A nanosheet of monoclinic ordered ZrS1.5Se0.5 (space group C2/m) (layer count 1) was studied in r²SCAN+rVV10, where its ionization potential equals 6.45 eV. As measured, ZrS1.5Se0.5 (alloy, P-3m1) has an ionisation energy of 6.74 eV ((001) face, photoemission threshold).
Within HSE, a Ni dopant on a Cu site (Ni_Cu) in tetragonal CuZrGe2 (space group P4/nmm) (site fraction 1/8) is found to have a substitution energy of -0.14 eV.
Within r²SCAN, a nanosheet of ordered MoTeSe0.5S0.5 is found to have an energy of mixing from Mo2SeS3 and Mo2Te3Se as such sheets of 4.747 meV/atom.
Within HSE, a Li dopant on a Na site (Li_Na) in double perovskite InNaRb2F6 (site fraction 1/4) is found to have a theoretical widest gap near the Fermi level of 7.702 eV and a theoretical gap between filled and empty levels of 7.702 eV.
Within DFT-LDA, a neutral H interstitial (H_i) in monoclinic AlB6N7 (space group C2) (56-site supercell) is found to have a net spin moment of the cell of 1 μB and a largest spin moment on one atom of 0.141 μB.
the rhombohedral Cu3AgCo3 (11-20) surface (space group R3m) (5.1 Å thick) was studied in GGA-PBEsol, where its surface energy equals 1.93 J/m2.
A neutral Cr interstitial in Cr (space group Im-3m) (32-atom cell) was studied in GGA-PBEsol, where its density of states within about 0.4 eV of the Fermi level equals 0.819 states/eV per atom.
VCr7 (space group I4/mmm) was studied in GGA-PBEsol, where its bulk modulus equals 272 GPa.